Simulation summary

Ba2SrPbPt2O6 (Cm) (+0.8% biaxial strain parallel to (010)) was studied in DFT (r2SCAN) (remark: without LO-TO splitting), where its top zone-centre optical mode equals 593 1/cm.
Within DFT (PBEsol), Nb3CrC4 (Pm-3m) (+2% biaxial strain in the (001) plane) (remark: without LO-TO splitting) is found to have a top zone-centre optical mode of 641 1/cm.
Within rev-vdW-DF2, Pd3In (Pm-3m) (remark: without LO-TO splitting) is found to have a top zone-centre optical mode of 198 1/cm.
Within HSE12s, Zr6NiGa2 (P-62m) (remark: without LO-TO splitting) is found to have a top zone-centre optical mode of 223 1/cm.
CsCl-type FeV (-1% biaxial strain parallel to (001)) was studied in DFT (PBEsol) (remark: without LO-TO splitting), where its top zone-centre optical mode equals 216 1/cm.
Within DFT (PBEsol), TiSe2 (Pbcn) (-2.4% biaxial strain in the (001) plane) (remark: without LO-TO splitting) is found to have a top zone-centre optical mode of 327 1/cm.
Within SevenNet-l3i5 (machine-learned potential), IrIn2 (P4/mmm) (remark: doubtful: it relaxed to a cell whose proportions differ from the given one's by over 8%; without LO-TO splitting) is found to have a top zone-centre optical mode of 172 1/cm.
ordered GaP0.25Sb0.75 (Cm) (ε_biax = -2.4% in the (001) plane, all other strains zero) was studied in DFT (r2SCAN) (remark: without LO-TO splitting), where its top zone-centre optical mode equals 343 1/cm.
Ga4NAs3 (Pmm2) was studied in GFN1-xTB (tight binding) (remark: without LO-TO splitting), where its top zone-centre optical mode equals 370 1/cm.
SnSi6C (Pm) was studied in SOGGA (remark: without LO-TO splitting), where its top zone-centre optical mode equals 741 1/cm.
Sc3ZnAl3Ge2 (P-62m) was studied in PET-OMAD-S (machine-learned potential) (remark: without LO-TO splitting), where its top zone-centre optical mode equals 319 1/cm.
Within GAM, Sc2AlN3 (I4/mmm) (+2.25% [001] uniaxial strain, lateral dimensions fixed) (remark: without LO-TO splitting) is found to have a top zone-centre optical mode of 655 1/cm.
cubic boron monoarsenide (F-43m) (uniaxial [001] strain of -1.5%) was studied in DFT-LDA (remark: without LO-TO splitting), where its top zone-centre optical mode equals 710 1/cm. Measurements on unstrained BAs (zinc blende, F-43m) find a highest zone-centre phonon of 698 cm⁻¹ (single crystal, 294 K, Raman spectroscopy).
Within hybrid DFT (HSE06), Zr3SiO (Cmcm) (remark: without LO-TO splitting) is found to have a top zone-centre optical mode of 450 1/cm.
CsYS2O8 (P-3m1) was studied in SevenNet-0 (machine-learned potential) (remark: without LO-TO splitting), where its top zone-centre optical mode equals 1199 1/cm.
Within DFT (PBEsol), Sr3YO (Pm-3m) (remark: without LO-TO splitting) is found to have a top zone-centre optical mode of 177 1/cm.